## ramsdellite titanium dioxide (space group Pnma)
rigid-ion Morse (force field) results
atomic volume: 11.4 Å³/atom
measured: volume 11.43 Å³/atom (diffraction)

## Ag4SnBi (space group F-43m)
HSE results
density of states within about 0.2 eV of the Fermi energy: 0.424 states/eV per atom

## K2CoF2Br2 (space group C2/m)
BEEF-vdW results
ΔE_f: -1.93 eV/atom

## Ca6SiGeO2 (space group Fm-3m)
BEEF-vdW results
θ_D^el: 484.6 K

## PoCl (space group C2/m)
r2SCAN+D3(BJ) results
lowest optical phonon frequency at Γ (imaginary shown as negative): 31.26 1/cm

## cubic perovskite barium ruthenate
LDA (VWN) results
remark: doubtful
density of states within about 0.2 eV of the Fermi energy: 0.921 states/eV per atom
largest local spin magnetic moment μ_spin: 0.375 μ_B

## Y3SeP2 (space group Immm)
r²SCAN results
atomic volume: 23.2 Å³/atom

## Li4AgNI2 (space group Immm)
PET-MAD-S 1.6 (machine-learned potential) results
lowest optical phonon frequency at Γ (imaginary shown as negative): 55.95 1/cm